SrMg2Sb2 (P-3m1): calculated and measured properties

Lattice constant a
- calculated, PBE: 4.751 Å
- calculated, r2SCAN: 4.724 Å
- calculated, PBEsol: 4.701 Å
- expt.: 4.701 Å (polycrystal, powder X-ray diffraction)

Density
- calculated, PBEsol: 4.246 g/cm³
- calculated, r²SCAN+rVV10: 4.2 g/cm³
- calculated, PBE: 4.093 g/cm³
- calculated, r2SCAN: 4.15 g/cm³
- calculated, HSE06: 4.16 g/cm³
- expt.: 4.2 g/cm³ (Al2CaSi2 type, X-ray density)

Volume
- calculated, PET-MAD-S 1.6 (machine-learned potential): 30.29 Å³/atom
- calculated, PET-OMat-S (machine-learned potential): 30.83 Å³/atom
- calculated, r²SCAN+rVV10: 30.02 Å³/atom
- calculated, WC: 29.67 Å³/atom
- calculated, LDA: 28.52 Å³/atom
- calculated, PBEsol+D3(BJ): 28.6 Å³/atom
- calculated, PBEsol: 29.7 Å³/atom
- calculated, vdW-DF2: 32.39 Å³/atom
- calculated, PET-OMat-S+D3(BJ) (machine-learned potential): 29.38 Å³/atom
- calculated, B3LYP: 31.27 Å³/atom
- calculated, r2SCAN: 30.39 Å³/atom
- calculated, BLYP: 31.93 Å³/atom
- calculated, PBE: 30.81 Å³/atom
- calculated, HSE06: 30.28 Å³/atom
- expt.: 29.96 Å³/atom (diffraction)